DFT (PBE) gives Hf2MoN3 [P-3m1, no. 164] (under biaxial strain of +2.4% in the (0001) plane, other dimensions fixed) (remark: doubtful) an energy relative to the unstrained structure of 21.83 meV/atom.
rSCAN gives Li2CdSrH6 [P4/mmm, no. 123] a DOS within ~0.2 eV of E_F of 0.051 states/eV per atom.
DFT (PBE) predicts that ordered ScIn0.5Ga0.5O3 [P-3m1, no. 164] (+1.5% [11-20] uniaxial strain) has a lattice parameter a of 3.384 Å, a cell parameter along the c axis of 12.58 Å, a volumetric mass density of 4.864 g/cc, an avg. NN distance r_NN of 2.071 Å, a minimum first-shell distance around In of 2.219 Å and a longest In bond length in the first coordination shell of 2.252 Å.
DFT (PBEsol) predicts that titanium [I4/mmm, no. 139] has a volumetric mass density of 4.819 g/cc, an avg. NN distance r_NN of 2.790 Å, a lattice parameter a of 3.367 Å, a cell parameter along the c axis of 2.909 Å and a shortest distance between titanium and a neighbouring atom of 2.790 Å. Measurements on Ti (P63/mmc) find a density of 4.5 g/cm³ (wire).
DFT (PBE) predicts that Sc2BiAlO6 [R3, no. 146] has a calculated energy band gap of 2.6 eV.
MACE-MPA-0 (machine-learned potential) predicts that FeZnO2 [P-6m2, no. 187] (remark: not the ground state) has a G_Hill of 36.05 GPa, a Young's modulus E in the Hill approximation of 98.52 GPa, a C11 of 178.7 GPa, a C12 of 131.6 GPa, a C13 of 79.65 GPa and a C33 of 176.1 GPa.
DFT (PBE) predicts that CaPbTi2O5Se [Amm2, no. 38] (remark: without LO-TO splitting) has a highest phonon wavenumber at q = 0 (without LO–TO splitting) of 791 cm-1.
DFT (PBEsol) gives YBi2 [Cmce, no. 64] a formation enthalpy of -0.6 eV per atom.
MACE-MPA-0 (machine-learned potential) predicts that ScTaGa2 [Pmmm] has a volume per atom of 17 Å³/atom.
DFT (PBE) gives Ag2Cu2OS [Cmm2] (-2% uniaxial strain along [100]) a longest S bond length in the first coordination shell of 2.360 Å and a ⟨ε_⊥⟩ of 0.827 %.
DFT (PBEsol) predicts that In2NP [R3m, no. 160] has a volume per atom of 20 Å³/atom.
MACE-MPA-0 (machine-learned potential) gives Nb3TiC3Si [P3m1] a formation enthalpy of -0.7 eV per atom.
DFT (PBEsol) gives Sr2ZrRuO6 [I4/m, no. 87] a magnetic moment per atom of 0.2 Bohr magnetons per atom.
MACE-MPA-0 (machine-learned potential) gives Cs4MgAs2Cl12 [R-3m, no. 166] (biaxially strained by +1% in the (10-10) plane) a volume per atom of 32 Å³/atom.
PET-OMat-S (machine-learned potential) gives ZrTa2C3 [P-3m1, no. 164] (biaxially strained by +1.2% in the (0001) plane) a volume per atom of 12 Å³/atom.
DFT (PBE) gives hcp nickel [P63/mmc, no. 194] (biaxially strained by +3% in the (0001) plane) a DOS within ~0.2 eV of E_F of 2.077 states/eV per atom, a near-E_F spin polarization of -83.64 % and a highest spin magnetic moment among all atomic sites of 0.694 μB. Measurements on unstrained Ni (Fm-3m) find an ordered moment of 0.6 μB (for Ni, reduced to saturation at 0 K).